GGA-PBE predicts that scandium gold silicide (ScAuSi) (space group P-6m2, no. 187) has a formation enthalpy of -0.76 eV per atom. r2SCAN meta-GGA predicts that Li2ZnCl4 (lithium tetrachlorozincate) (space group I-42m, no. 121) has a r2SCAN electronic dielectric constant of 2.54. r2SCAN+U predicts that sodium nickel oxide (NaNi3O6) (space group Cmcm, no. 63) (remark: the magnetic order is undecided) has a net magnetization of 0.00 μ_B/atom. r2SCAN meta-GGA gives sodium gallium fluoride (NaGa2F7) (space group C2, no. 5) a calculated energy gap of 5.91 eV. GGA-PBE gives PtHg4 intermetallic (space group Im-3m, no. 229) a net magnetization of 0.00 μ_B/atom. r2SCAN meta-GGA gives the (0001) facet of LiLa2CCl2 (space group P-3m1, no. 164) (a different cut) an E_surf of 0.90 J m-2. r2SCAN+rVV10 predicts that HfNCl (hafnium nitride chloride) (space group R-3m, no. 166) has a formation enthalpy of -2.20 eV per atom. r2SCAN meta-GGA gives Gd2Pt intermetallic (space group Pnma, no. 62) a formation enthalpy of -0.92 eV per atom. r2SCAN meta-GGA predicts that Ti3Mo2Ga3 intermetallic (space group P6_3/mcm, no. 193) has a formation energy with respect to competing phases of 41 meV atom⁻¹ and a Fermi-level density of states of 0.46 per eV per atom. r2SCAN meta-GGA predicts that Th4Rh4PbSn intermetallic (space group P4/m, no. 83) has a formation enthalpy of -0.93 eV per atom. Our DFT code (r2SCAN) gives MoS2, doped with 10^19 cm⁻³ Nb, grown at 1100 °C with anion share 0.85 a log10 p (cm^-3) of 18.46, an acceptor ionization energy EA of 0.0980 eV, a solid solubility as log10(atoms/cm³) of 20.89 and a thermodynamic supersaturation of -1.11 eV. Measurements on BaYSi4N7 (P63mc) find a volume of 11.84 Å³/atom (diffraction). r2SCAN meta-GGA gives BaYSi4N7 (space group P6_3mc, no. 186) a V/N of 12.1 Å³ per atom. RPBE predicts that the (0 0 1) facet of Mg4Ir2Pt intermetallic (space group I4/mmm, no. 139) (remark: relaxed again to a volume 10% larger than its try's) has a H adsorption energy (RPBE) of -0.37 eV, a DFT-RPBE CO adsorption energy of -0.79 eV and a RPBE adsorption energy of H relative to that of CO of 0.41 eV. PET-MAD, on structures that it relaxed and DFT didn't gives the (1 0 1) facet of scandium technetium silicide (ScTcSi) (space group Pnma, no. 62) (remark: on (101), nearest to Tc) a ΔE‡(N2* dissociation, MLIP//MLIP) of 1.23 eV and a co-adsorption energy of neighbouring N2 fragments from a machine-learning interatomic potential at its own optimised geometries of -4.17 eV. r2SCAN meta-GGA gives barium rhodium germanide (BaRh2Ge2) (space group I4/mmm, no. 139) a surface energy of the most stable facet and termination of 0.54 J m-2 and a work function Φ for the most stable facet and termination of 2.36 eV. GGA-PBE predicts that HO–Si(NH)–S–Si–OH dimers at −1% strain has a steric and strain contribution to the energy of 1.00 eV per dimer and an ionization energy of 4.62 eV. GGA-PBE gives the (10-10) facet of lithium barium silicide (LiBa2Si3) (space group P6/mmm, no. 191) an E_surf of 0.66 J m-2. r2SCAN meta-GGA predicts that osmium boride (Os4B5) (space group P6_3/mmc, no. 194) has a formation enthalpy of -0.28 eV per atom. r2SCAN meta-GGA gives cesium calcium hydride (Cs2CaH4) (space group I4/mmm, no. 139) a formation enthalpy of -0.45 eV per atom. r2SCAN meta-GGA predicts that LiLaNH (space group P3m1, no. 156) has a formation enthalpy of -0.83 eV per atom. r2SCAN meta-GGA gives SiC: 4H-SiC with 2 C and 1 O added, and 1 Si removed, structure 9005e8 a ΔE vs. initial structure of -5.52 eV. GGA-PBE predicts that the (110) surface of Mo3P (space group I-42m) has a work function Φ of 4.10 eV. r2SCAN meta-GGA predicts that MgIn2O2Cl4 (space group C2/m, no. 12) has an electron band mass of 0.47 m_0. Our DFT code (PBE-D4) gives Be-ZIF (2-Cl, 4-F, 5-F) an elastic stiffness under uniform volumetric strain of 16.0 GPa, a static permittivity of 2.26 and a ρ of 1.47 g/cm3. band alignment (HSE06, as a correction to r2SCAN+rVV10) gives the (1 0 0) facet of CuAlSiTe4 (space group I-4, no. 82) a limiting carrier injection barrier from rutile TiO2 (HSE06) of -2.17 eV, a HSE06 conduction band offset at the most stable surface relative to rutile TiO2 of 0.24 eV and a hole barrier Φh from rutile TiO2 at the HSE06 level of -2.17 eV. r2SCAN+D4 gives Ag2HfBr6 (space group R-3) a formation enthalpy of -1.08 eV per atom. a learned potential, on a structure that the potential relaxed and DFT didn't predicts that tantalum rhenium silicide (TaRe2Si2) (space group I4/mmm, no. 139) has a volume after relaxation with a machine-learning interatomic potential instead of DFT of 14.15 Å³ per atom, a formation energy from a machine-learning potential on its own relaxed structure without DFT relaxation of -0.402 eV per atom and a MLIP energy above competing phases (MLIP-relaxed structure, no DFT relaxation) of 30 meV atom⁻¹. VASP (PBEsol) gives Be-doped (10^18.95 cm⁻³) GaAs alloyed with 50% GaP and grown at 1000 °C with an anion share of 0.45 a log10 p (cm^-3) of 18.95, an acceptor ionization energy EA of 0.0297 eV, a log₁₀(compensating charge density/cm⁻³) of 14.36 and a thermodynamic supersaturation of -0.822 eV. r2SCAN meta-GGA predicts that BaRh4Ge4 (space group I4/m) has a net magnetization of 0.00 μ_B/atom. r2SCAN meta-GGA gives CuNiF4 (space group Cmmm) a net magnetization of 0.00 μ_B/atom. r2SCAN+rVV10 gives the (100) surface of marcasite FeTe2 (space group Pnnm) (no spin) an E_surf of 1.46 J m-2. PET-MAD corrected by r2SCAN, by classical dynamics predicts that Na3PO4 (trisodium phosphate) (space group R3c, no. 161) (element: Na, temperature: 600, vacancies: 2) (remark: perhaps an upper limit) has a log₁₀ of the sodium self-diffusion coefficient (or its upper limit) from molecular dynamics with a DFT-corrected interatomic potential at 600 K with 2% of Na sites vacant of -6.27 cm²/s.